DFT results

| compound | symmetry | case | lab value | theory | volume [Å³/atom] |
|---|---|---|---|---|---|
| InCdCo₄Ge₄ | C2/m, monoclinic | - | - | HSE | 15 |
| InLaO₃ | P6₃/mmc, hexagonal | - | InLaO3 (Pnma): volume 13.97 Å³/atom (295 K, diffraction) | r2SCANh | 16 |
| ZnCdMgSe₃ | P1, triclinic | - | - | GGA-PBEsol | 25 |
| rock-salt CaO | Fm-3m | -2% biaxial strain in the (111) plane | unstrained CaO (Fm-3m): volume 13.97 Å³/atom (293 K, diffraction) | PET-OMAD-S (machine-learned potential) | 13 |
| HfBi₂CaO₆ | R3, rhombohedral | (0001)-plane biaxial strain: -3.6% | - | MACE-MPA-0 (machine-learned potential) | 15 |
| NiSnIn | Imma | - | - | SevenNet-0 (machine-learned potential) | 20 |
| SrMgTi2O6 | Fm-3m | - | - | MACE-MPA-0+D3(BJ) (machine-learned potential) | 12 |
| CaCs₂Cl₄ | I4/mmm, tetragonal | - | - | PET-MAD-S 1.6 (machine-learned potential) | 36 |
| Sn4Ge3PbSi2 | R3m | - | - | GGA-PBEsol | 29 |
| CuPdAsSe | P4/nmm, tetragonal | - | - | LDA | 21 |
| AlNi₂Ca | R3̄m, rhombohedral | - | - | PET-OMat-S (machine-learned potential) | 18 |
| ZrCaTeO₆ | P312, trigonal | - | - | optPBE-vdW | 14 |